First-principles data

HfNbTi2O8 (space group Cm), +1.5% biaxial strain in the (001) plane / DFT-PBEsol / maximum distance from O to its first-shell neighbors 2.265 Å / out-of-plane strain ε_⊥ for the (001) orientation -1.008 %
Bi2ScIn3Sb2Te12, isolated sheet, biaxially strained in plane by +3% / RPBE / electron affinity (EA) 4.89 eV
sodium tetrahydridogallate (space group P42/nmc, tetragonal) / mBJ / calculated E_g 6.04 eV
ordered Ge0.875Si0.125 (space group P3m1, trigonal) / DFT-PBEsol / formation energy 0.01 eV per atom
ordered K0.5Rb0.5YCdAs2 (space group Cm, monoclinic), under biaxial strain of +1.5% in the (001) plane / DFT-PBEsol / orientationally averaged effective hole mass (harmonic average) 0.353 m_0 / strain energy E_s 2.681 meV atom⁻¹ / mean biaxial stress (tension positive) 1.133 GPa
ordered CdSn0.5Ge0.5O3 (space group R3, rhombohedral) / DFT-PBE (remark: doubtful: it includes the strain energy of another functional's geometry) / formation energy -1.39 eV per atom
Pb2TiRuO6 (space group P4/mmm, tetragonal) / DFT-PBEsol / density of states within about 0.2 eV of the Fermi energy 0.371 states/eV per atom / spin polarization near E_F 20.28 % / maximum local spin moment 0.486 Bohr magnetons
ordered Mg0.5Zn0.5Te (space group P3m1, trigonal) / DFT-PBE / effective mass of electrons 0.11 m_0
Co4GeSi (space group P-6m2), at 6 GPa / PET-OMAD-S (machine-learned potential) / average volume per atom 10.4 Å3/atom
aluminium antimonide (space group F-43m, cubic) / PET-MAD-S 1.6 (machine-learned potential) / Hill-averaged shear modulus G_H 26.41 GPa / aggregate Young's modulus Y (VRH) 67.57 GPa / single-crystal elastic constant C11 74.16 GPa / single-crystal elastic constant C12 39.43 GPa / single-crystal elastic constant C44 34.98 GPa / isotropic Poisson ratio (VRH) 0.279; vs measured: shear modulus 31.9 GPa, Young's modulus 83 GPa (polycrystal, 298 K), C11 88 GPa, C12 43.4 GPa (single crystal, 300 K), C44 41.55 GPa (sphalerite, 300 K, ultrasonic wave propagation), Poisson's ratio 0.26 (polycrystal, 298 K)
ordered CdSe0.5S0.25Te0.25 (space group Pmm2, orthorhombic), uniaxial strain ε = +1.5% along [100] / DFT-r2SCAN (remark: doubtful) / orientationally averaged effective hole mass (harmonic average) 0.259 m_0
RbKAl2Cl8 (space group Cmmm) / rVV10 (remark: without LO-TO splitting) / ω_max(Γ) 381 cm⁻¹
ordered In0.75Ga0.25P (space group P3m1, trigonal), uniaxial strain ε = -1% along [1-100] / HSE06@PBE / calculated E_g 1.12 eV; vs measured: In0.75Ga0.25P (P63mc): band gap 1.6 eV (nanostructure, 10 K, photoluminescence assigned to band-to-band emission)
ordered In0.5Ga0.5As (space group P3m1, trigonal), same cell size and shape as InGaSb2 / DFT-r2SCAN / average nearest-neighbor distance 2.699 Å / mean bond length between the As site and its 4 nearest neighbours 2.751 Å
Mg2PdZn (space group P4/mmm, tetragonal), uniaxial strain ε = -0.5% along [001] / PET-OMat-S (machine-learned potential) / lowest zone-center optical phonon frequency (negative if imaginary) 97.93 cm⁻¹
silicon(IV) oxide (space group I41/amd, tetragonal) / non-SCC DFTB (tight binding) / energy relative to the C2/c phase 306.1 meV atom⁻¹
monostrontium ruthenate (space group I4/mcm, tetragonal) / PET-OMat-S (machine-learned potential) / energy relative to the Pnma phase 6.27 meV atom⁻¹
double perovskite Ba2CaTeO6, at p = 6 GPa / DFT-PBEsol / effective mass of electrons 0.48 m_0
Cd2YCP (space group P4mm, tetragonal) / DFT-r2SCAN / crystallographic density D_x 5.854 g/cm3 / average nearest-neighbor distance 2.384 Å / lattice parameter a 4.182 Å
Sr2HfZrO6 (space group P4/mmm) / AM05 / effective mass of electrons 0.48 m_0
ordered Cd0.5Zn0.5O (space group P3m1, trigonal), under biaxial strain of -0.75% in the (0001) plane / DFT-HSE06 / calculated E_g 1.45 eV
germanium disulphide (space group Pa-3, cubic) / DFT (LDA) / density of states within about 0.4 eV of the Fermi energy 0.405 states/eV per atom / energy relative to the I-42d phase 276.8 meV atom⁻¹
FeB-type titanium monosilicide, +1.2% shear, axes [010] and [100] / DFT-PBE / density of states within about 0.2 eV of the Fermi energy 0.314 states/eV per atom / strain energy E_s 0.983 meV atom⁻¹ / shear stress τ 1.756 GPa
PbBaZr2O6 (space group P4/mmm, tetragonal), uniaxial strain ε = +2% along [100] / PET-MAD-S 1.6 (machine-learned potential) / strain energy E_s 4.703 meV atom⁻¹ / uniaxial stress (tension positive) 4.998 GPa
YPb3 (space group Pm-3m) / PET-MAD-S 1.6 (machine-learned potential) (remark: without LO-TO splitting) / ω_max(Γ) 114 cm⁻¹
ordered In0.25Ga0.75Sb (space group Pmm2, orthorhombic) / DFT-PBE / crystallographic density D_x 5.322 g/cm3 / average nearest-neighbor distance 2.715 Å / lattice parameter a 4.482 Å / lattice parameter b 8.966 Å / length of lattice vector c 6.297 Å / mean bond length between the Ga site and its 4 nearest neighbours 2.707 Å
Al6PAs3Sb2 (space group Cm, monoclinic) / PET-OMAD-S (machine-learned potential) / Hill-averaged shear modulus G_H 33.98 GPa / aggregate Young's modulus Y (VRH) 86.30 GPa
YLuAl2O6 (space group R3) / SCAN / effective mass of electrons 0.50 m_0
BaZr2O5 (space group C2/m, monoclinic) / SevenNet-0+D3(BJ) (machine-learned potential) / formation energy -3.31 eV per atom
Ge3Si11 (space group R3m, rhombohedral), uniaxial strain ε = -0.5% along [0001] / Tersoff (force field) / strain energy E_s 0.266 meV atom⁻¹ / uniaxial stress (tension positive) -0.826 GPa
HfRe2 (space group P63/mmc), +0.75% biaxial strain in the (0001) plane / DFT-PBEsol (remark: without LO-TO splitting) / ω_max(Γ) 248 cm⁻¹
Ba3TaTi2O9 (space group P4/mmm, tetragonal), uniaxial strain ε = -4.5% along [100] / revPBE / maximum local spin moment 0.002 Bohr magnetons